DFT results

## Fe4GeP3 [Pm]
DFT (r2SCAN) results
B0: 154 GPa

## BaNi9 [P-3], (0001) surface
DFT (r2SCAN) results
work function Φ: 2.70 eV

## TiMnAuP [P4/nmm]
r²SCAN+rVV10 results
remark: the magnetic order is undecided
magnetization M: 0.15 Bohr magnetons per atom

## BaCuRuO5 [P42/mmc]
DFT (r2SCAN) results
B0: 105 GPa

## CaCo3Cu5 [P2/m]
DFT (r2SCAN) results
volume per atom: 13.5 Å^3/atom

## Ti2SiN4 [Pmma]
r²SCAN+rVV10 results
magnetization M: 0.00 Bohr magnetons per atom

## Ba2IrO5 [Pnma]
hybrid DFT (HSE06) results
calculated Eg (direct): 2.08 eV

## Cs5Ge2TeS6 (121) surface [P-1]
DFT (r2SCAN) results
E_surf: 0.16 J m-2

## SrCuFeO3 [Cmce]
r²SCAN+U results
calculated E_gap: 1.88 eV

## SrTiC [Cmme]
DFT (r2SCAN) results
ΔEf: -0.50 eV atom⁻¹

## LaTaON2 [I212121]
r²SCAN+rVV10 results
D_calc: 9.18 g/cm^3
energy above the lowest-energy combination of other phases: 24 meV atom⁻¹
cohesive energy Ec: 7.30 eV atom⁻¹

## Mn4Rh2AlGe [I4mm], (114) surface
DFT (r2SCAN) results
E_surf: 1.47 J m-2

## Cs3AgI2 (10-11) surface [P-3m1]
DFT (r2SCAN) results
E_surf: 0.16 J m-2

## FeSc2TaS6 [R3]
r²SCAN+rVV10 results
calculated E_gap: 0.00 eV

## Sr3ScInSb4 [C2]
DFT (r2SCAN) results
volume per atom: 35.3 Å^3/atom

## Mn2HfSe4 [P4122]
r²SCAN+rVV10 results
ΔEf: -1.15 eV atom⁻¹

## CoRhS3 [R-3]
DFT (r2SCAN) results
volume per atom: 15.2 Å^3/atom

## Tl2Hg2Cd4Te7 [P42nm]
r²SCAN+rVV10 results
B0: 26 GPa

## Al3MoO6 [R-3]
r²SCAN+U results
largest atomic magnetic moment: 1.70 μB
magnetization: 0.00 T
ferromagnetic stabilization energy relative to the lowest competing magnetic order: -11 meV per magnetic atom

## Bi2NiHfO6 [Pc]
r²SCAN+U+rVV10 results
calculated E_gap: 2.86 eV

## RaTe [Cmcm]
DFT (r2SCAN) results
D_calc: 6.62 g/cm^3
energy above the lowest-energy combination of other phases: 105 meV atom⁻¹
cohesive energy Ec: 3.77 eV atom⁻¹

## PbHg2F6 (10-10) surface [P321]
DFT (r2SCAN) results
IP: 6.93 eV

## Ca2SiO4 [Fddd], treated as non-magnetic
DFT (r2SCAN) results
volume per atom: 13.1 Å^3/atom
experimental value: Ca2SiO4 (P21/c): volume 12.32 Å³/atom (diffraction)

## CoMn2S3 [I-42d]
r²SCAN+rVV10 results
calculated E_gap: 0.94 eV